According to r2SCAN meta-GGA, ordered Mg0.5Cd0.5S in R-3m, #166 has a heat of formation of -1.2 eV atom⁻¹. At the GGA-PBE level, Mg5Co9P7 in P-6, #174 (remark: doubtful: it includes the strain energy of another functional's geometry) shows a heat of formation of -0.6 eV atom⁻¹. At the GGA-PBE level, CoNiSi2 in Pmn2_1, #31 (-1% biaxial strain in the (100) plane) shows a mean atomic volume of 12 Å3/atom. At the rVV10 level, HfPtSe4 in P2/m, #10 shows a lowest optical phonon frequency at Γ (imaginary shown as negative) of -74.53 cm⁻¹. According to DFT-LDA, Sn2SiS4 in P2_1/c, #14 (+4.5% uniaxial strain along [010]) has a calculated direct band gap of 1.845 eV. When unstrained Sn2SiS4 (monoclinic, P21/c) is measured, the band gap is 2.0 eV. At the HSE06@PBE level, Zr3Ge3N8 in C2, #5 shows a calculated band gap of 2.9 eV. At the GGA-PBEsol level, ordered Hf0.5Zr0.5 in P-6m2, #187 (at 6 GPa) shows a mean atomic volume of 21 Å3/atom. According to HSE06@PBE, ordered Mg0.25Zn0.75Te in I-42m, #121 (+1.6% uniaxial strain along [110]) has a calculated band gap of 2.2 eV. When unstrained Mg0.25Zn0.75Te (alloy, F-43m) is measured, the band gap is 2.4 eV (UV-vis-NIR transmittance).